HfSn3O8 (space group Pmmm), +1.5% biaxial strain in the (010) plane by PBE → average volume per atom 13.2 Å3/atom
ZrFe6Sn6 (space group P6/mmm) by PBE → average volume per atom 17.1 Å3/atom
Al3NPAs (space group P3m1), +1.5% uniaxial strain along [0001] by MACE-MPA-0 (machine-learned potential) → average volume per atom 17.8 Å3/atom
trigonal BaCa₂Bi₂ (space group P-3m1, trigonal) by PET-OMat-S (machine-learned potential) → average volume per atom 41.6 Å3/atom
rhombohedral HfZr (space group R-3m, rhombohedral) by PBE → average volume per atom 22.9 Å3/atom
Cu2CoAl (space group P-3m1), +0.75% uniaxial strain along [0001] by PET-OMat-S (machine-learned potential) → average volume per atom 12.4 Å3/atom
cubic AgTaO₃ (space group Pm-3m, cubic), +4.5% (001) biaxial strain by PBEsol → average volume per atom 13.3 Å3/atom; vs experimental value: unstrained AgTaO3 (R3c): volume 12.10 Å³/atom (diffraction)
cubic Ti (space group Fm-3m, cubic) by PBE → average volume per atom 17.4 Å3/atom; vs experimental value: Ti (P63/mmc): volume 17.66 Å³/atom (diffraction)
HfTi3O8 (space group Cm) by PBEsol → average volume per atom 12.5 Å3/atom
monoclinic MgCdZn₂Se₄ (space group Pm, monoclinic) by MACE-MPA-0+D3(BJ) (machine-learned potential) → average volume per atom 25.1 Å3/atom
monoclinic MgZnGe₂O₆ (space group Cm, monoclinic) by rigid-ion Morse (force field) → average volume per atom 10.9 Å3/atom
Ag3Sb (space group Pmm2) by LDA → average volume per atom 18.6 Å3/atom; vs experimental value: volume 18.69 Å³/atom (diffraction)
orthorhombic HfWSi₂ (space group Pmmm, orthorhombic), pressure: 3 GPa by LDA → average volume per atom 14.9 Å3/atom
rhombohedral InSbS₂ (space group R-3m, rhombohedral) by PBEsol → average volume per atom 23.6 Å3/atom
TaW5 (space group Cmmm), at 3 GPa by PET-MAD-S 1.6 (machine-learned potential) → average volume per atom 16.0 Å3/atom
monoclinic AgZn₂GaO₄ (space group P2/m, monoclinic), pressure: 6 GPa by PBEsol → average volume per atom 10.9 Å3/atom
tetragonal ZrTiN₂ (space group P4/mmm, tetragonal) by PBE → average volume per atom 11.0 Å3/atom
TiSi2O6 (space group C222) by MACE-MPA-0+D3(BJ) (machine-learned potential) → average volume per atom 15.7 Å3/atom
PdZn (space group R-3m) by vdW-DF-cx → average volume per atom 14.1 Å3/atom; vs experimental value: PdZn (P4/mmm): volume 14.06 Å³/atom (diffraction)
inverse perovskite Ba₃PbO, -1.6% (001) biaxial strain by r²SCAN+D3(BJ) → average volume per atom 31.8 Å3/atom; vs experimental value: unstrained Ba3PbO (Pm-3m): volume 32.54 Å³/atom (diffraction)
cubic LaAlO₃ (space group Pm-3m, cubic) by PET-OMAD-S (machine-learned potential) → average volume per atom 10.9 Å3/atom; vs experimental value: volume 11.08 Å³/atom (diffraction)
monoclinic Fe₂PtNi (space group P2/m, monoclinic) by PBE → average volume per atom 12.8 Å3/atom
SnGe7SSe7 (space group Pm), +0.75% uniaxial strain along [001] by rVV10 → average volume per atom 25.3 Å3/atom
TiO₂(B) (space group C2/m, monoclinic) by rigid-ion Morse (force field) (remark: doubtful: it relaxed to a cell whose proportions differ from the given one's by over 8%) → average volume per atom 12.3 Å3/atom; vs experimental value: TiO2 (P42/mnm): volume 10.41 Å³/atom (diffraction)